Simulation summary

| Compound | Space group | Case | Theory | Bulk modulus [GPa] | experimental value |
|---|---|---|---|---|---|
| γ'-MoC | P63/mmc | - | vdW-DF3-opt2 | 345 | - |
| sodium bromate | P2<sub>1</sub>3, #198 | - | revTPSS | 24 | bulk modulus = 29.71 GPa (cubic, single crystal, 300 K, Hill average of single-crystal constants, adiabatic, ultrasonic pulse) |
| wurtzite ZnS | P63mc | - | DFT-PBE | 69 | bulk modulus = 80 GPa (energy-dispersive x-ray diffraction in a diamond anvil cell) |
| matlockite-type barium fluoride chloride | - | - | PBEsol, Reuss's bound at 300 K, on the crystal relaxed again in that | 43 | bulk modulus = 44 GPa (single crystal, 298 K, ultrasonic pulse echo and Brillouin scattering) |
| 3C-silicon carbide | F-43m, #216 | - | LAK | 221 | bulk modulus = 225 GPa (zinc blende (3C, beta), quoted earlier experiment) |
| NaCl-type cesium fluoride | - | - | PET-MAD, Reuss's bound at 300 K, on a structure that the potential relaxed and DFT didn't | 21 | bulk modulus = 23.89 GPa (NaCl structure, 298 K, from single-crystal elastic constants) |
| zinc aluminate spinel | Fd-3m, #227 | - | DFT-PBEsol | 202 | bulk modulus = 209 GPa (gahnite, single crystal, adiabatic, natural crystal, ultrasonic) |
| alpha-Ti | P63/mmc | on the r2SCAN structure | RPA | 113 | bulk modulus = 105.1 GPa (isothermal) |
| Mg2Pb | Fm-3m | - | BEEF-vdW | 32 | bulk modulus = 38.6 GPa (Voigt average from measured stiffnesses) |
| magnesia | - | - | r2SCANh | 171 | bulk modulus = 162.8 GPa (298 K, isothermal) |
| L12 ZrRh<sub>3</sub> | - | - | AM05 | 239 | - |
| rock-salt barium selenide | Fm-3m, #225 | - | RPBE | 32 | bulk modulus = 43 GPa (high-pressure x-ray diffraction) |
| calcite-type cadmium carbonate | - | - | rev-vdW-DF2 | 99 | bulk modulus = 98 GPa (powder, 295 K, X-ray P-V data to 7.3 GPa) |
| aragonite-type strontium carbonate | - | - | RPBE, Reuss's bound, as under hydrostatic pressure | 47 | bulk modulus = 64 GPa (Brillouin scattering) |
| indium(III) nitride | - | - | r2SCAN+D4 | 143 | bulk modulus = 144 GPa (wurtzite, X-ray diffraction) |
| ZnCr2O4 | Fd-3m | - | revTPSS | 191 | bulk modulus = 183.1 GPa (spinel) |